Calculated properties

MoS2 (moly disulfide), 2D sheet by rSCAN → IP 6.16 eV
1T-stannic selenide (space group No. 164), 2D sheet, 3-layer by LAK → IP 6.29 eV
BN (space group P-6m2), sheet, 2 layers by revPBE (remark: doubtful) → IP 5.76 eV
α-germanium(II) sulfide, 2D sheet, 4-layer by PBE0@PBE → IP 5.57 eV; vs measured: GeS (orthorhombic layered, Pnma): ionisation energy 5.74 eV (XPS)
Cd2SeTe (space group P3m1), (11-20) surface, 8.9 Å film by BLYP → IP 5.33 eV
Zn5S3Se2 (space group C2), (100) surface, 8.6 Å film by LDA → IP 5.68 eV
PtS2 (platinum disulphide) (space group No. 164), 2D sheet, 4-layer by rVV10 → IP 5.47 eV
zincblende cadmium monoxide (110) surface, 9.0 Å thick by LDA → IP 6.11 eV
TlBiTe2 (thallium bismuth ditelluride) (space group No. 166), (11-20) slab, 9.0 Å thick by PBE → IP 4.40 eV
MgZnO2 (space group P3m1), (11-20) surface, 9.9 Å film by HSE06@PBE → IP 7.23 eV
LaSbTe (100) surface (space group No. 129), 8.8 Å thick by PBEsol → IP 4.49 eV
InAlS3 (space group No. 8), 2D sheet, 3-layer by HSE06 (remark: doubtful) → IP 7.09 eV